Simulation summary

| compound | symmetry | case | method | remark | volume [Å³ per atom] | measured |
|---|---|---|---|---|---|---|
| L12 FePt3 | Pm-3m | - | WC | not the ground state | 14.4 | volume 14.42 Å³/atom (diffraction) |
| Pb2NbTiO6 | P4/mmm | +1.2% biaxial strain in the (110) plane | DFT-PBEsol | - | 12.8 | - |
| SnHfO4 | Cmmm, orthorhombic | - | DFT (LDA) | - | 12.0 | - |
| Cu2FeTiSe4 | I-42m, tetragonal | - | SevenNet-l3i5 (machine-learned potential) | - | 22.4 | - |
| trigonal Te | - | - | PET-OMat-S (machine-learned potential) | - | 35.2 | volume 33.94 Å³/atom (diffraction) |
| Ge2BiGaTe5 | P3m1, trigonal | - | DFT (LDA) | - | 27.2 | - |
| Ti2TaVSi8 | C222, orthorhombic | - | DFT-PBE | - | 14.0 | - |
| Hf2Ti2AlN3 | P6_3/mmc, hexagonal | biaxially strained by +2% in the (0001) plane | DFT-PBE | - | 13.0 | - |
| wurtzite GaP | P63mc | - | DFT-PBEsol | - | 20.1 | GaP (F-43m): volume 20.24 Å³/atom (diffraction) |
| TiMo2PtS8 | P3m1 | -2% biaxial strain in the (0001) plane | PBE+D3(BJ) | - | 17.2 | - |
| GeC5 | P3m1, trigonal | biaxially strained by +1.2% in the (0001) plane | PET-OMat-S (machine-learned potential) | - | 7.9 | - |
| ordered Ge0.75Sn0.25 | P-3m1, trigonal | biaxially strained by +1.6% in the (0001) plane | GFN1-xTB (tight binding) | - | 26.8 | - |